## ordered PbS0.2Se0.4Te0.4 (Immm)
GGA-PBEsol results
lowest optical phonon at the zone centre (negative if imaginary): -55.93 cm⁻¹

## YRhPt (Imma), neutral Y-site vacancy, supercell of 36 atoms
r²SCAN+SOC results
density of states within about 0.4 eV of the Fermi level: 0.686 states/eV per atom

## Sc5Ga2Si (Fmmm), neutral Sc on the Ga site, 32 atoms per supercell, pure elements as reference
HSE results
remark: doubtful: it includes the strain energy of another functional's geometry
formation energy: 3.4 eV

## ordered In0.5Ga0.5Te0.75S0.25 (Fmm2)
HSE results
remark: doubtful: it includes the strain energy of another functional's geometry
energy of mixing from InGaTe2 and InGaS2 in the I4/mcm structure: 13.72 meV/atom

## NaIBr3 (P-1), S replacing Br (3-fold site), 1 in every 18 substituted
PBEsol+SOC results
net spin moment of the cell: 0.972 μB
largest spin moment on one atom: 0.310 μB
largest orbital moment on one atom, in size: 0.026 μB

## MgMnIn4Se3S5 (Cm)
r²SCAN results
remark: doubtful: it includes the strain energy of another functional's geometry
energy of mixing from MgMnIn4S8 and MgMnIn4Se8 in the R3m structure: 11.73 meV/atom

## Pd3Ga (P63/mmc)
GGA-PBEsol results
formation energy: -0.5 eV per atom

## Np2SO (P4/mmm)
r²SCAN results
net magnetic moment: 2.2 μB per atom

## FePt4Pd4 (I4/mmm), (100)-oriented surface, 8.2 Å thick
vdW-DF-cx results
work function: 4.9 eV

## NaMg2AlS4 (I-42m)
r²SCAN results
mean electron effective mass: 0.29 electron masses

## Zr4TiSn3O16 (Pmm2)
r²SCAN results
volume: 12 Å³ per atom

## L12 ZrAl3 (Pm-3m), Hf substituting for Zr, 1 in 8
r²SCAN results
substitution energy: 0.4 eV

## Y2ZrSb3 (I4/mmm), (110)-oriented surface, 12.0 Å thick
GGA-PBEsol results
surface energy: 0.6 J/m²

## lanthanum lutetium oxide (P3m1), (11-20)-oriented surface, 3.7 Å thick
HSE results
calculated smallest direct gap: 4.180 eV
observed: LaLuO3 (Pnma): optical gap 5.6 eV (at an unstated temperature, on a single crystal)

## T-yttrium tantalate (I41/a)
HSE results
onset of strong absorption (10 per μm): 6.503 eV
reflectance at 589 nm: 11.31 %
refractive index at 589 nm: 2.013
extinction coefficient at 589 nm: 0.000
refractive index at 193 nm: 2.700
extinction coefficient at 193 nm: 0.102

## MgMnBi2S4Cl2 (C2/m)
GGA-PBEsol results
remark: not the ground state
volume: 22 Å³ per atom

## NiO (R-3m), Pb substituting for Ni, 1 in 14
HSE results
calculated widest gap near the Fermi level: 2.876 eV
calculated gap between filled and empty levels: 2.876 eV
net spin moment of the cell: 2 μB
largest spin moment on one atom: 1.712 μB
observed: undoped NiO (R-3m): band gap 4.0 eV (powder, O K-edge x-ray emission and absorption)

## Rh2Ga2Ge (P-3m1), (10-10)-oriented surface, 3.6 Å thick
AM05 results
calculated band gap: 0.0 eV

## Sr2MnZnO2S2 (Cm)
HISS results
calculated widest gap near the Fermi level: 3.839 eV
calculated gap between filled and empty levels: 3.839 eV
largest spin moment on one atom: 4.109 μB

## Ti2CuAl4 (R3m), (11-20)-oriented surface, 5.6 Å thick
PET-MAD-S 1.6 (machine-learned potential) results
surface energy: 1.4 J/m²

## Sr2ScSbO6, (010) film, about 11 Å thick, with S for the outermost O
r²SCAN results
calculated band gap: 1.5 eV

## ordered Ga0.2Al0.8As0.4Sb0.6 (I-4m2)
r²SCAN+SOC results
calculated band gap: 1.1 eV

## Ge3Si2C (P3m1)
PET-OMAD-S (machine-learned potential) results
formation energy: 0.4 eV per atom

## TiRhPtZn (I-4m2)
r²SCAN+SOC results
density of states within about 0.2 eV of the Fermi level: 0.333 states/eV per atom
mean Fermi velocity: 5.985 10⁵ m/s